Calculated properties

1. CrNiAl2 (space group P4/mmm): PBEsol+SOC magnetization M 0.55 μB per atom
2. gadolinium(III) iodide, 2D sheet: EV93 hole effective mass (harmonic mean over directions) 0.507 m₀, maximum local spin moment 6.761 Bohr magnetons
3. AlB2-type PuB2 (space group P6/mmm): HSE06 (remark: not the ground state) calculated bandgap energy 0.00 eV
4. Cu2LuO2ScSe2 (space group No. 99), -1.5% uniaxial strain along [110]: PBEsol hole effective mass (harmonic mean over directions) 0.485 m₀, optical transition energy (median) 4.754 eV, elastic strain energy 1.627 meV/atom, uniaxial stress (tension positive) -2.266 GPa
5. HgMg3S4 (space group No. 215): PBEsol softest optical mode frequency at q = 0 (negative if unstable) 54.86 cm^-1
6. AlB2N3 (space group P-3m1): r²SCAN+rVV10 calculated bandgap energy 0.44 eV
7. Mo4NbW2 (space group No. 12): r2SCAN DOS within ~0.2 eV of EF 0.452 states/eV per atom
8. manganese monogermanide (space group No. 191), spins alternating (0001) planes: HSE12s calculated bandgap energy 0.00 eV; vs lab value: MnGe (P213): band gap 0 eV (a metal, no gap)
9. LiNaS2Zn (space group No. 156), -0.75% biaxial strain in the (0001) plane: HSE06 a-axis lattice constant 3.928 Å, lattice parameter c 6.828 Å, ρ 2.902 g/cc, mean nearest-neighbour (NN) spacing 2.442 Å, minimum first-shell coordination distance d_min of S 2.320 Å, distance from sulfur to the furthest atom in its first coordination sphere 2.582 Å; vs lab value: unstrained LiNaS2Zn (P-3m1): density 2.885 g/cm³ (calculated from X-ray cell)
10. Co3MnPt2 (space group No. 12), +1.5% uniaxial strain along [010], other dimensions held: PBEsol magnetization M 1.44 μB per atom
11. Bi2CaO6 (space group No. 162), -1% biaxial strain in the (10-10) plane: r2SCAN calculated direct band gap 1.746 eV
12. Ca2SSb2Sr2 (space group No. 139): PBEsol0 calculated bandgap energy 1.97 eV
13. Au3Co2Fe2Ni5 (space group No. 8): HISS DOS within ~0.4 eV of EF 0.191 states/eV per atom, spin polarization near EF 6.03 %, maximum local spin moment 3.330 Bohr magnetons
14. diantimony trioxide (space group No. 11), at 4 GPa: r²SCAN+D3(BJ) mean atomic volume 15.5 A^3/atom; vs lab value: Sb2O3 (Fd-3m) at ambient pressure: volume 17.34 Å³/atom (diffraction)
15. C2SiW (space group No. 160): r2SCAN a-axis lattice constant 3.101 Å, lattice parameter c 16.77 Å, ρ 8.415 g/cc, mean nearest-neighbour (NN) spacing 1.931 Å, minimum first-shell coordination distance d_min of Si 1.870 Å, distance from silicon to the furthest atom in its first coordination sphere 1.958 Å
16. InPt2Pu2 (space group No. 127): PET-OMat-S (machine-learned potential) (remark: not the ground state) softest optical mode frequency at q = 0 (negative if unstable) 50.42 cm^-1
17. Mg5Pd4Pt (space group No. 123): rMGGAC (remark: doubtful) DOS within ~0.2 eV of EF 0.268 states/eV per atom
18. PbSn2Cd2Te5 (space group I4mm): r2SCAN mean atomic volume 31.2 A^3/atom
19. elemental nitrogen (space group No. 167), at 1 GPa: evGW0@r²SCAN calculated direct band gap 13.82 eV; vs lab value: N2 (Pa-3): optical gap 8.5 eV (film, 6 K, VUV absorption)
20. In4O9Y2 (space group No. 8), +2% biaxial strain in the (001) plane: HSE06 calculated direct band gap 3.018 eV
21. BiCsInK (space group No. 160), at 2 GPa: HSE06 (V − V0)/V0 -13.42 %
22. Mg2MnSe3 (space group No. 44), spins 120° spiral: PBEsol mean nearest-neighbour (NN) spacing 2.525 Å
23. C3Hf2Nb2 (space group No. 12): RPA@r²SCAN formation energy -0.83 eV per atom
24. BaMnAl6 (space group P4/mmm): PBEsol+DMFT long-time d-shell moment in the paramagnet (maximum over sites) 2.591 Bohr magnetons, max. instantaneous d moment 2.907 Bohr magnetons